RuCoNiSi6 in Imm2 by DFT (PBEsol) → atomic volume 13.4 Å^3/atom
Tl₃AsS₃ in R3m, No. 160, +1.6% biaxial strain in the (0001) plane by vdW-DF-cx → atomic volume 26.4 Å^3/atom [expt.: unstrained Tl3AsS3 (R3m): volume 26.41 Å³/atom (diffraction)]
bcc argon in Im3̄m, No. 229 by r2SCAN+D3(BJ) → atomic volume 38.1 Å^3/atom
AgCrTeF2 in P4/mmm, spins parallel by r2SCAN-L → atomic volume 18.0 Å^3/atom
tetragonal pentaerythritol (C₅H₁₂O₄), at 8 GPa by HSE06+D3 → atomic volume 6.0 Å^3/atom [expt.: C5H12O4 (I-4) at ambient pressure: volume 7.49 Å³/atom (15 K, diffraction)]
ordered Cd₀.₂₅Hg₀.₇₅Se in R3m, No. 160 by DFT (PBEsol) → atomic volume 28.8 Å^3/atom
Ga₂AlAs₂P in Imm2, No. 44 by PET-MAD-S 1.6 (machine-learned potential) → atomic volume 22.0 Å^3/atom
Hf5Zr3N8 in P2/m, -1.5% biaxial strain in the (001) plane by r2SCAN meta-GGA → atomic volume 11.5 Å^3/atom
Ba₃CaTe₂Se₂ in Ima2, No. 46 by PET-MAD-S 1.6 (machine-learned potential) → atomic volume 37.2 Å^3/atom
NbWMoSe₆ in Cm, No. 8, at 3 GPa by HSE06+D3(BJ) → atomic volume 18.4 Å^3/atom
CdHg₃MgS₅ in R3m, No. 160, at 1.5 GPa by DFT (PBEsol) → atomic volume 24.2 Å^3/atom
Fe₄CuPd₂Ni in P4/mmm, No. 123 by DFT (PBEsol) → atomic volume 12.2 Å^3/atom